MnRhCoGe (space group F-43m), +1% uniaxial strain along [111] by PBEsol → mean atomic volume 12.6 Å³ per atom
K2CdSiTe4 (space group I-42m), I-42m order with 33% unlike pairs by r2SCAN → mean atomic volume 33.2 Å³ per atom
ordered Sn0.5Ge0.5Si2C2 (space group Cm), at 6 GPa by PET-OMAD-S (machine-learned potential) → mean atomic volume 12.6 Å³ per atom
PbSe (space group Pm-3m), at 6 GPa by SCAN → mean atomic volume 24.0 Å³ per atom [measured: PbSe (Fm-3m) at ambient pressure: volume = 28.45 Å³/atom (120 K, diffraction)]
Lu6O3N2 (space group C2/m), -0.75% biaxial strain in the (100) plane by PET-MAD-S 1.6 (machine-learned potential) → mean atomic volume 14.4 Å³ per atom
1T-NbS2 (space group P-3m1) by rev-vdW-DF2 → mean atomic volume 18.9 Å³ per atom
strontium lead fluoride SrPbF6 (space group R-3) by LDA → mean atomic volume 12.6 Å³ per atom [measured: SrPbF6 (P42/mmc): volume = 15.20 Å³/atom (diffraction)]
Au4Zn4Ge (space group I4/mmm) by PBEsol → mean atomic volume 15.8 Å³ per atom
Ir2CoPdSi2 (space group P3m1), -3% biaxial strain in the (0001) plane by HSEsol (remark: doubtful) → mean atomic volume 12.8 Å³ per atom
InGa5P2Sb4 (space group P3m1), +1.5% biaxial strain in the (0001) plane by SOGGA → mean atomic volume 26.8 Å³ per atom
Ti-Ta-Mo compound Ti2TaMo (space group P4/mmm) by PBEsol → mean atomic volume 16.1 Å³ per atom
Ti-Mn-Pt compound TiMn2Pt (space group P4/mmm), spins parallel by vdW-DF-cx → mean atomic volume 13.3 Å³ per atom
C28H22O2S4 (space group P21/c), at 3 GPa by rVV10 → mean atomic volume 9.2 Å³ per atom [measured: C28H22O2S4 (P21/c) at ambient pressure: volume = 10.96 Å³/atom (173 K, diffraction)]
LiNbRuSi (space group F-43m) by SG4 → mean atomic volume 13.4 Å³ per atom
cesium lanthanum indium chloride CsLaIn2Cl6 (space group R3) by PBEsol → mean atomic volume 36.3 Å³ per atom
Mg2CrTaN4 (space group P2/m), +0.75% uniaxial strain along [100] by PBEsol → mean atomic volume 9.9 Å³ per atom
molybdenum arsenide MoAs2 (space group Cmc2_1), at 3 GPa by r2SCAN → mean atomic volume 16.8 Å³ per atom [measured: MoAs2 (C2) at ambient pressure: volume = 16.77 Å³/atom (diffraction)]
Al4Se3S (space group P3m1) by PET-OMat-S+D3(BJ) (machine-learned potential) → mean atomic volume 23.7 Å³ per atom
molybdenum vanadium silicide Mo2VSi2 (space group P4/mbm) by PBEsol → mean atomic volume 13.7 Å³ per atom
Ta-Zn compound TaZn3 (space group I4/mmm) by MACE-MPA-0 (machine-learned potential) → mean atomic volume 15.4 Å³ per atom
cubic SrMn7O12, -1% biaxial strain in the (001) plane by r2SCAN → mean atomic volume 10.0 Å³ per atom
Ga6PAs5 (space group C2), +2% uniaxial strain along [100] by HSE06 → mean atomic volume 22.7 Å³ per atom
Sn4C3O (space group Cmmm) by PBEsol → mean atomic volume 13.8 Å³ per atom
Ga2NP (space group Pmn21) by SOGGA11 → mean atomic volume 15.4 Å³ per atom